Computed values

A two-dimensional structure of GdI₃ was studied in r2SCAN, where its ionization potential equals 6.06 eV.

W₃TaS₅Te₃ in P3m1, trigonal (-2.25% biaxial strain in the (0001) plane, other dimensions held) was studied in HSE06+D3(BJ), where its theoretical VBM–CBM gap equals 0.00 eV.

PdIrLa in Imma, orthorhombic was studied in HSE06, where its lowest optical phonon frequency at Γ (imaginary shown as negative) equals 38.56 cm-1.

Fe5Co2Pd in R3m was studied in HSE06, where its mean density of states in a window of roughly ±0.2 eV centred on E_F equals 0.313 states/eV per atom, its near-E_F spin polarization equals -24.46 % and its largest atomic spin magnetic moment equals 3.366 μB.

Within PET-MAD-S 1.6 (machine-learned potential), AlCdBr₅ in Immm, orthorhombic is found to have a formation enthalpy of -1.05 eV/atom.

TlCu2BiCl6 in R-3 was studied in SevenNet-0 (machine-learned potential), where its G_H equals 3.48 GPa, its Young's modulus (Voigt–Reuss–Hill average) equals 9.89 GPa, its stiffness matrix element C11 equals 32.78 GPa, its stiffness matrix element C12 equals 23.22 GPa, its stiffness matrix element C13 equals 19.47 GPa and its stiffness matrix element C33 equals 17.79 GPa.

Within AM05, In₂Pd₂AgAu in P3m1, trigonal (+1% biaxial strain in the (0001) plane) is found to have a theoretical VBM–CBM gap of 0.00 eV.

CrNb₃ in P6₃/mmc, hexagonal was studied in optB88-vdW (remark: doubtful: it includes the strain energy of another functional's geometry), where its E − E(C2/m) equals 92.63 meV per atom.

Within rev-vdW-DF2, Pb₂SnSr₃Ba₃Ge₃ in C2, monoclinic is found to have a formation enthalpy of -0.61 eV/atom.

InCoTiHf in P4mm, tetragonal (+2% uniaxial strain along [110], other dimensions held) was studied in PBEsol+DMFT, where its theoretical VBM–CBM gap equals 0.00 eV.

SrNaSb in P6₃/mmc, hexagonal was studied in r2SCAN, where its formation enthalpy equals -0.95 eV/atom.

Within r2SCAN, Mg2LaSi2 in P4/mmm is found to have a mean density of states in a window of roughly ±0.2 eV centred on E_F of 0.311 states/eV per atom.

Al₃CoPtRu in P4mm, tetragonal (+3% biaxial strain in the (001) plane) was studied in PBEsol, where its strain perpendicular to the (001) plane equals -2.013 %.

C10H12As2O4 in P-1 was studied in PBEsol+D3(BJ), where its average electron effective mass equals 1.71 m0.

GaSnMo₆ in P4/mmm, tetragonal was studied in LDA, where its mean density of states in a window of roughly ±0.2 eV centred on E_F equals 0.963 states/eV per atom.

Ga₂NiFe₄ in R-3m, rhombohedral (-1.5% biaxial strain in the (0001) plane) was studied in PET-OMat-S (machine-learned potential), where its volume equals 11.8 Å³ per atom.

Within HISS+SOC, Cu6Sn in R-3m is found to have a volume of 13.3 Å³ per atom.

Within r2SCAN, NiRbCsI₅ in Imm2, orthorhombic (remark: doubtful) is found to have a harmonic average of the effective mass of holes over crystal directions of 0.858 m0.

Sc₃ZrN₄ in Pm-3m, cubic was studied in PBEsol, where its mean density of states in a window of roughly ±0.2 eV centred on E_F equals 0.141 states/eV per atom, its G_H equals 176.8 GPa, its Young's modulus (Voigt–Reuss–Hill average) equals 422.8 GPa, its stiffness matrix element C11 equals 481.8 GPa, its stiffness matrix element C12 equals 106.0 GPa and its stiffness matrix element C44 equals 169.9 GPa.

CaHF in P4/nmm, tetragonal was studied in HSE06+BSE, where its E_b^exc of the direct-exciton ground state equals 1.018 eV, its reflectivity R(λ = 589 nm) equals 8.905 % and its optical constant n at 589 nm equals 1.851.

When IrTi3 (Pm-3n) is measured, the volume is 15.71 Å³/atom (diffraction). Within r²SCAN-L, A15 IrTi₃ is found to have a volume of 15.7 Å³ per atom.

Within HSE06+D3(BJ), RbVOBr4 in C2 is found to have a theoretical VBM–CBM gap of 1.98 eV.

Al₃GaBP₅ in R3m, rhombohedral (-0.5% biaxial strain in the (10-10) plane) was studied in r2SCAN, where its harmonic average of the effective mass of holes over crystal directions equals 0.326 m0, its strain energy E_s equals 0.620 meV per atom and its average of the two in-plane principal stresses (tension taken as positive) equals -1.043 GPa.

Within r2SCAN, TaNb3As4Se4 in C2 (at 5 GPa) is found to have a first-shell Nb bond distance (max.) of 2.971 Å and a volume change of -3.821 %.

When unstrained PtCo (P4/mmm) is measured, the net moment is 1.2 μB/atom. Within LDA, L10 PtCo in P4/mmm, tetragonal (+1.5% biaxial strain in the (001) plane) is found to have a magnetic moment of 1.07 Bohr magnetons per atom.

Ag₂V₃ in I4/mmm, tetragonal (on the lattice of Ti3Ag2) was studied in r2SCAN, where its mean density of states in a window of roughly ±0.2 eV centred on E_F equals 0.884 states/eV per atom, its G_H equals 31.00 GPa, its Young's modulus (Voigt–Reuss–Hill average) equals 78.59 GPa, its stiffness matrix element C11 equals 121.4 GPa, its stiffness matrix element C12 equals 29.62 GPa and its stiffness matrix element C13 equals 40.52 GPa.

Within r2SCAN, CdCoFe₁₄ in Cmmm, orthorhombic (-1.2% biaxial strain in the (001) plane) is found to have a mean density of states in a window of roughly ±0.4 eV centred on E_F of 0.626 states/eV per atom, a near-E_F spin polarization of -59.19 %, a largest atomic spin magnetic moment of 2.771 μB and an average of the two in-plane principal stresses (tension taken as positive) of -4.134 GPa.

BaAu3Ga in I4mm was studied in r2SCAN, where its volume equals 23.6 Å³ per atom.

Zr₂TiLiO₆ in I4/m, tetragonal was studied in SevenNet-0 (machine-learned potential) (remark: without LO-TO splitting), where its highest-frequency Γ mode without LO–TO splitting equals 805 cm-1.

NiYb₂BaO₅ in Immm, orthorhombic (+1.5% uniaxial strain along [001]) was studied in r2SCAN (remark: 4f moments left out), where its largest atomic spin magnetic moment equals 1.641 μB, its strain energy E_s equals 1.736 meV per atom and its longitudinal stress in uniaxial tension (+) or compression (−) equals 2.979 GPa.

LaFe2BiO6 in R-3 was studied in LDA (remark: not the ground state), where its largest atomic spin magnetic moment equals 4.002 μB.

Within SG4, NbZnAgO₄ in I-4, tetragonal (-0.75% biaxial strain in the (001) plane) is found to have an average electron effective mass of 0.61 m0.